Calculated properties

Within GGA-PBE, the (010) surface of Ga2AlP2As (space group Cm) (5.9 Å film) is found to have a calculated minimum vertical band gap of 0.727 eV.

Within r²SCAN, the (111) face of antifluorite potassium sulfide (d_slab = 17.2 Å) is found to have an E_vac − E_CBM of 0.76 eV.

Within LDA, the (11-20) face of germanium carbide (space group R-3m) (d_slab = 13.0 Å) (remark: doubtful: it includes the strain energy of another functional's geometry) is found to have a surface energy σ of 1.89 J/m2.

Within GGA-PBEsol, a neutral F vacancy defect (Vac_F) (site 6 of 8) in Li4Co3OF8 (space group Cm) (48 atoms/cell) is found to have an avg. 1NN radial relaxation around the defect (+ outward, − inward) of -0.015 Å and a maximum displacement of a host atom from its unrelaxed position of 0.215 Å.

The (110) face of rock-salt strontium selenide (d_slab = 13.2 Å) was studied in PBE0@PBE, where its calculated minimum vertical band gap equals 3.466 eV. When bulk SrSe (Fm-3m) is measured, the smallest direct gap is 4.47 eV (single crystal, optical spectra).

The (010) surface of Ge2BiSbTe5 (space group Cm) (9.1 Å film) was studied in GGA-PBEsol, where its workfunction equals 4.65 eV.

CoPdNi (space group P3m1) was studied in GGA-PBEsol, where its cell volume per atom equals 12.0 Å^3/atom.

Within WC, the (110) face of divanadium nitride (space group I4_1/amd) (d_slab = 7.0 Å) (remark: doubtful: it includes the strain energy of another functional's geometry) is found to have a surface energy σ of 3.07 J/m2.

Within GGA-PBEsol, a neutral Ti vacancy defect (Vac_Ti) (site 1 of 2) in BST50 (space group R3m) (40 atoms/cell) (remark: doubtful: the moment doesn't fit the electron count, so bands are partly filled on this k-mesh) is found to have a net spin magnetization integrated over the cell of 3.333 μB and a maximum local spin moment of 0.348 μB.

Within SevenNet-0+D3(BJ) (machine-learned potential), ordered Ge0.5Si0.5O2 (space group P2_1/c) is found to have a heat of formation of -2.24 eV/atom.

PbSn4Se5 (space group I4/mmm) was studied in LDA, where its single-crystal elastic constant C44 equals 20.17 GPa, its VRH Poisson's ratio equals 0.257, its longitudinal wave speed cL in a polycrystal equals 3.920 km/s, its speed of sound (shear waves, polycrystal) equals 2.242 km/s and its θD from elastic constants equals 250.7 K.

Within GGA-PBEsol, L12 Fe3Pt is found to have a cell volume per atom of 12.4 Å^3/atom. Measurements on it find a volume of 14.49 Å³/atom (diffraction).